Computed values

DFT-r2SCAN gives Cs3SI (space group #62) a volume of 50.2 Å3/atom.

r2SCAN+rVV10 gives scandium selenite (Sc2(SeO3)3) (space group #176) a volume of 15.2 Å3/atom. As measured, it has a volume of 15.68 Å³/atom (diffraction).

DFT-r2SCAN predicts that CsNa2YBi2 (space group #57) has a volume of 39.5 Å3/atom.

DFT-r2SCAN predicts that Lu3InC (space group #194) has a volume of 22.2 Å3/atom.

DFT-r2SCAN gives copper antimony diselenide (CuSbSe2) (space group #36) a volume of 25.0 Å3/atom.

r2SCAN+rVV10 predicts that Ag2CuSbO4 (space group #12) has a volume of 13.0 Å3/atom.

DFT-r2SCAN gives Ba5GeN2 (space group #11) a volume of 35.5 Å3/atom.

DFT-r2SCAN predicts that AgAs15O40 (space group #5) has a volume of 12.5 Å3/atom.